DFT results

| Crystal | Symmetry | Case | lab value | Theory | Remark | Result |
|---|---|---|---|---|---|---|
| CrNb2 | I4/mcm | - | - | DFT-HSE06 | without LO-TO splitting | ω_max(Γ) 215 cm^-1 |
| MgHgTe2 | R3m | - | - | DFT-r2SCAN | - | min. optical phonon freq. at Γ (imag. as negative) 26.50 cm^-1; directionally averaged lattice thermal conductivity κL at 300 K 2.058 W/m-K; κL perpendicular to c at 300 K 2.346 W/m-K; κL along the c axis at 300 K 1.482 W/m-K; directionally averaged lattice thermal conductivity at 300 K without isotope scattering 2.076 W/m-K |
| C54 NbSi2 | Fddd | - | - | DFT-PBEsol | - | min. optical phonon freq. at Γ (imag. as negative) 189.8 cm^-1 |
| CuAu-ordered InCuS2 | - | - | InCuS2 (chalcopyrite, I-42d): Debye temperature 264 K | PET-OMat-S+D3(BJ) (machine-learned potential) | - | elastic Debye temperature θD 271.9 K |
| NaGaAs | C2/m | - | - | PBEsol+D3 | - | volume per atom 22.7 Å^3/atom |
| Pd2LaSrSb2 | P-3m1 | - | - | SevenNet-l3i5 (machine-learned potential) | - | min. optical phonon freq. at Γ (imag. as negative) 44.37 cm^-1 |
| Ga5P2As2Sb | R3m | +1% biaxial strain in the (10-10) plane | - | PBEsol0+SOC | - | calculated electronic band gap 0.89 eV |
| Rh2W | Immm | same cell size and shape as WCo2 | - | PBEsol+DMFT | - | max. long-lived d moment (PM state) 0.046 Bohr magnetons; highest instantaneous on-site magnetic moment of the d electrons 1.236 Bohr magnetons; quasiparticle mass enhancement 1.073 |
| AlGaBSb3 | C222_1 | - | - | DFT-HSE06 | - | calculated Eg^dir 1.088 eV |
| Al5Co2Ru3 | P4/mmm | - | - | DFT-HSE06 | - | calculated electronic band gap 0.00 eV |
| RhCu2Zn4 | I4/mmm | - | - | OFR2 | - | ΔEf -0.20 eV/atom |
| SrHfO3 | R-3c | - | - | DFT (LDA) | - | volume per atom 13.2 Å^3/atom |
| MoW2Ta | Immm | - | - | DFT-r2SCAN | - | average DOS within approximately ±0.4 eV of the Fermi level 0.410 states/eV per atom |
| AlWNbTi | P4mm | - | - | HISS+SOC | - | average DOS within approximately ±0.2 eV of the Fermi level 0.299 states/eV per atom; average Fermi velocity 3.909 10⁵ m/s |
| Ta2Se3 | P2_1/m | (010)-plane biaxial strain: -1% | - | PET-OMat-S (machine-learned potential) | without LO-TO splitting | ω_max(Γ) 277 cm^-1 |
| Lu2AsO2 | I4/mmm | - | - | mBEEF | - | average DOS within approximately ±0.2 eV of the Fermi level 0.135 states/eV per atom |
| IrRu2W | Cmcm | - | - | HSEsol | - | volume per atom 13.7 Å^3/atom |
| Sr2MnO2Cl2 | I4/mmm | +1.6% uniaxial strain along [001], other dimensions held | - | MS1 | - | magnetization M 0.71 Bohr magnetons per atom |
| CaZn2SiAs | I4mm | - | - | DFT-HSE06 | without LO-TO splitting | ω_max(Γ) 289 cm^-1 |
| Ca4N2HI | R-3m | - | - | PBE0+SOC | - | elastic constant C33 82.52 GPa; elastic constant C44 28.18 GPa; Poisson's ratio (Voigt–Reuss–Hill average) 0.219; polycrystalline longitudinal sound velocity 5.525 km s⁻¹; shear sound speed (polycrystalline) 3.315 km s⁻¹; elastic Debye temperature θD 406.5 K |
| In2S3 | I4_1md | - | In2S3 (R-3c): volume 21.83 Å³/atom (diffraction) | DFT-PBEsol | - | volume per atom 30.1 Å^3/atom |
| Ga2MgS4 | P-42m | - | - | DFT-HSE06 | - | calculated Eg^dir 3.246 eV |
| NiRhLaCa | Amm2 | - | - | mTASK | - | calculated electronic band gap 0.00 eV |
| AlB2-type TiB2 | P6/mmm | - | - | HISS | - | average DOS within approximately ±0.4 eV of the Fermi level 0.104 states/eV per atom |